KAsSe2 [Cc] | B3LYP | computed least direct gap 2.79 eV
ottemannite Sn2S3 [Pnma] | PBE0 | computed least direct gap 2.38 eV
pseudowollastonite-type strontium metasilicate | optB86b-vdW | computed least direct gap 4.70 eV
beta-sodium borohydride [P4<sub>2</sub>/nmc] | PBE0 | computed least direct gap 8.41 eV
Na2WO4 [Fd-3m] | r2SCAN+D3 | computed least direct gap 5.76 eV
KSi<sub>2</sub>P<sub>3</sub> [C2/c] | r2SCAN+D4 | computed least direct gap 1.32 eV
RbInS<sub>2</sub> [C2/c], on the r2SCAN+rVV10 structure | G0W0@PBE | computed least direct gap 3.67 eV
NaSc(SeO3)2 [Pnma] | B3LYP | computed least direct gap 5.82 eV [experiment: optical gap = 5.5 eV (298 K, UV-vis diffuse reflectance)]
monoclinic chromium(III) chloride | HSEsol | computed least direct gap 4.02 eV [experiment: optical gap = 3.1 eV (monoclinic layered, optical transmission)]
triclinic copper tungstate, on the r2SCAN structure | HISS | computed least direct gap 4.54 eV
tetragonal BaO2 [I4/mmm] | r2SCAN+rVV10 | computed least direct gap 2.63 eV
AsSeI [P2<sub>1</sub>/c], on the r2SCAN+rVV10 structure | DD-r2SCANH with spin-orbit coupling | computed least direct gap 2.17 eV
Li<sub>2</sub>SO<sub>4</sub>·H<sub>2</sub>O [P2<sub>1</sub>], on the r2SCAN structure | HISS | computed least direct gap 8.76 eV
wurtzite beryllium oxide | DFT-r2SCAN | computed least direct gap 8.53 eV [experiment: band gap = 10.5 eV]
defect chalcopyrite zinc thiogallate, on the r2SCAN structure | LC-ωPBE | computed least direct gap 8.51 eV
Cs2Ag2TiS4 [P42/mcm], on the r2SCAN+rVV10 structure | r2SCANh | computed least direct gap 2.75 eV
YInO3 [P63cm] | DFT-PBEsol | computed least direct gap 2.31 eV
Pb<sub>7</sub>O<sub>4</sub>(BO<sub>3</sub>)Br<sub>3</sub> [C2/c], on the r2SCAN structure | mTASK | computed least direct gap 3.62 eV
hydrophilite (calcium chloride) | DFT-HSE06 | computed least direct gap 6.89 eV [experiment: band gap = 10.5 eV (single crystal, XPS and quantum yield)]
orthorhombic palladium diselenide, on the r2SCAN structure | evGW0 | computed least direct gap 1.48 eV
zircon-type neodymium vanadate | DFT (LDA) (remark: 4f levels left out) | computed least direct gap 2.97 eV [experiment: band gap = 3.72 eV (zircon, single crystal, optical absorption)]
Cd4P2I3 [Pbca], on the r2SCAN+rVV10 structure | mTASK | computed least direct gap 2.90 eV
cesium metavanadate [Pbcm], on the r2SCAN structure | DD-r2SCANH with spin-orbit coupling | computed least direct gap 6.47 eV
chalcopyrite copper indium sulfide | HSE06+D3 | computed least direct gap 1.39 eV [experiment: band gap = 1.5 eV (chalcopyrite)]
3R-silver indium oxide | r2SCAN0 | computed least direct gap 3.67 eV [experiment: smallest direct gap = 3.0 eV (3-layer polytype, powder, diffuse reflectance)]
antifluorite magnesium plumbide, on the r2SCAN structure | r2SCAN0 | computed least direct gap 1.48 eV
willemite (zinc silicate) | DFT-PBEsol | computed least direct gap 2.85 eV [experiment: band gap = 5.4 eV (willemite)]
pyrochlore Sn<sub>2</sub>Ta<sub>2</sub>O<sub>7</sub>, on the r2SCAN structure | CAM-B3LYP | computed least direct gap 5.30 eV
Ca<sub>5</sub>(BO<sub>3</sub>)<sub>3</sub>F [Cm], on the r2SCAN structure | QSGW with the vertex | computed least direct gap 8.62 eV
Na2In2SiS6 [Cc], on the r2SCAN structure | r2SCAN0 | computed least direct gap 4.43 eV [experiment: band gap = 3.27 eV (monoclinic)]
monoclinic germanium phosphide | SCAN | computed least direct gap 1.19 eV [experiment: band gap = 0.9 eV]
Na<sub>2</sub>SrGeS<sub>4</sub> [R3c] | vdW-DF-cx | computed least direct gap 2.61 eV [experiment: band gap = 3.8 eV (powder, optical absorption edge)]